Calculated properties

r2SCAN predicts that orthorhombic ScMnSi (Pnma) has a volume of 17 Å³/atom.
r2SCAN gives tetragonal CsMgAs (P4/nmm) (elements: metals) an energy of the cheapest swap of two unlike atoms of 4.93 eV.
r²SCAN+rVV10 predicts that Al3AsS3 (Pc) has a magnetic moment of 0.0 μB/atom.
r2SCAN predicts that orthorhombic Li4CoFe3O8 (Pmma) has a volume of 9 Å³/atom.
r2SCAN gives rhombohedral TiTaC2 (R-3m) a formation energy of -0.9 eV/atom.
r2SCAN predicts that monoclinic GdSc15O24 (Pm) has a formation energy of -3.8 eV/atom.
HSE06 predicts that tetragonal Zn2GeSe4 (I-4) has a computed band gap of 2.0 eV.
r2SCAN gives rhombohedral LuBiMg2O6 (R3) a shear modulus of 69 GPa and a Young's modulus of 176 GPa.
When SiO2 (P42/mnm) is measured, the optical gap is 8.75 eV (single crystal, 290 K, optical absorption threshold). HSE06 gives SiO2 (C2/m) a computed least direct gap of 7.34 eV.
PBEsol predicts that orthorhombic Rb5Al4Si4 (Cmmm) has a magnetic moment of 0.0 μB/atom.
r²SCAN+U+rVV10 gives triclinic Bi6Cu5O12 (P-1) a bulk modulus of 56 GPa.
LDA predicts that triclinic Pd15CuBeBi7 (P1) (compare: mixture) has a volume in LDA of 16.94 Å³ per atom and a formation energy in LDA of -0.237 eV per atom.
r2SCAN predicts that the (11-26) rhombohedral CaZrO3 surface (R3c) has a surface energy of 1.5 J/m2.
r²SCAN+rVV10 predicts that tetragonal CsGe2Ta8Te8 (P422) has a density of 8.68 g/cm³, an energy above competing phases of 6 meV/atom, a cohesive energy of 5.54 eV/atom and a states at Fermi level of 0.14 per eV per atom.
RPA, on RPBE's structures predicts that the (110) cubic PdAs3 surface (Im-3) has an adsorption energy of OH in the RPA of 0.36 eV, an adsorption energy of O in the RPA of 0.71 eV and an adsorption energy of O less that of OH in the RPA of 0.36 eV.
r²SCAN+D4 predicts that the (101) surface of SbSeBr (Pnma) has an ionization potential of 6.0 eV.